Compound & Symmetry & Case & Theory & Remark & Result & experiment \\
\hline
Na2CO3 & C2/m & +1% biaxial strain in the (010) plane & DFT-PBE & - & effective mass of electrons 0.61 m0 & - \\
SiGe & R3m & +0.5% biaxial strain in the (11-20) plane & PET-OMat-S (machine-learned potential) & - & average volume per atom 22.1 Å3/atom & - \\
W2MoGe3Si3 & Cm & +0.75% uniaxial strain along [001] & DFT-PBEsol & - & longest W bond length in the first coordination shell 2.729 Å; mean strain normal to the load axis -0.110 % & - \\
HgZnMg2STe3 & Pmm2, No. 25 & - & DFT (LDA) & - & effective mass of electrons 0.10 m0 & - \\
Al4Ga2NP5 & P3m1, No. 156 & - & DFT-PBEsol & - & formation energy from the elements -0.45 eV/atom & - \\
Sr2CuWO6 & Fm-3m & at 2 GPa & MACE-MPA-0 (machine-learned potential) & - & average volume per atom 12.7 Å3/atom & Sr2CuWO6 (I4/m) at ambient pressure: volume 12.40 Å³/atom (diffraction) \\
cubic perovskite cesium magnesium fluoride & - & - & DFT-PBE & - & effective mass of electrons 0.44 m0 & - \\
SnCu3CdSiO8 & R3m, No. 160 & -2% biaxial strain in the (0001) plane & DFT-PBEsol & doubtful: the gap is so narrow that the bands may be inverted & effective mass of electrons 1.70 m0 & - \\
Mn3VN & Pm-3m, No. 221 & - & LAK & doubtful & D(E) averaged from about 0.2 eV below to about 0.2 eV above E_F 0.500 states/eV per atom & - \\
HfZrS4 & - & sheet, on the lattice of HfTiS4 & DFT (r2SCAN) & - & VBM depth below vacuum 6.47 eV & - \\
titanium disulfide & Fm-3m, No. 225 & at 4 GPa & PW91 & doubtful: it includes the strain energy of another functional's geometry & H − H(P42/nmc) 82.24 meV atom⁻¹ & - \\
NiCu3 & I4/mmm, No. 139 & - & DFT (r2SCAN) & - & average volume per atom 11.2 Å3/atom & - \\
PbCdS2 & P3m1 & - & PW91 & - & hole effective mass m_h* harmonically averaged over directions 0.792 m0 & - \\
PbHgBaSe3 & P-6, No. 174 & - & DFT-PBE & - & effective mass of electrons 0.68 m0 & - \\
zinc blende SiSn & - & - & DFT-PBE & - & average volume per atom 27.9 Å3/atom & - \\
SnGe3Se2Te2 & Pm, No. 6 & -1% biaxial strain in the (001) plane & DFT (LDA) & - & average volume per atom 24.6 Å3/atom & - \\
Mg2GeSiO6 & R3, No. 146 & +1% biaxial strain in the (0001) plane & DFT-PBEsol & - & effective mass of electrons 0.39 m0 & - \\
SnPt2Li & P63/mmc, No. 194 & +1.5% biaxial strain in the (0001) plane & DFT (r2SCAN) & doubtful & D(E) averaged from about 0.2 eV below to about 0.2 eV above E_F 0.357 states/eV per atom; strain energy 5.616 meV atom⁻¹ & - \\
CdZnCl4 & - & sheet, +2% biaxial strain in its plane & DFT-PBE & - & lowest Γ-point phonon frequency excluding acoustic modes (imaginary reported as negative) 53.33 1/cm & - \\
AlGaMgO4 & R3m & - & DFT-PBEsol & - & lowest Γ-point phonon frequency excluding acoustic modes (imaginary reported as negative) 129.5 1/cm; average high-frequency dielectric constant 3.520; long-wavelength index of refraction (isotropic average) 1.876; birefringence Δn (n_e − n_o) 0.000 & - \\
MoWTaAs3 & P-6m2, No. 187 & - & PET-OMAD-S (machine-learned potential) & - & shear modulus (VRH average) 98.65 GPa; E_Hill 252.3 GPa; second-order elastic constant C11 256.0 GPa; second-order elastic constant C12 110.8 GPa; second-order elastic constant C13 167.4 GPa; second-order elastic constant C33 376.6 GPa & - \\
FeLi2O3 & C2/m, No. 12 & +2% biaxial strain in the (001) plane & DFT-PBEsol & - & longest Li bond length in the first coordination shell 2.178 Å; strain component in the direction normal to (001) -0.966 % & - \\
Ga5Al3N8 & P1 & - & PET-MAD-S 1.6 (machine-learned potential) & - & average volume per atom 11.0 Å3/atom & - \\
alpha-magnesium sulfate & - & - & HSE06@PBE & - & computed smallest valence-to-conduction band gap at the same k-point 7.816 eV & - \\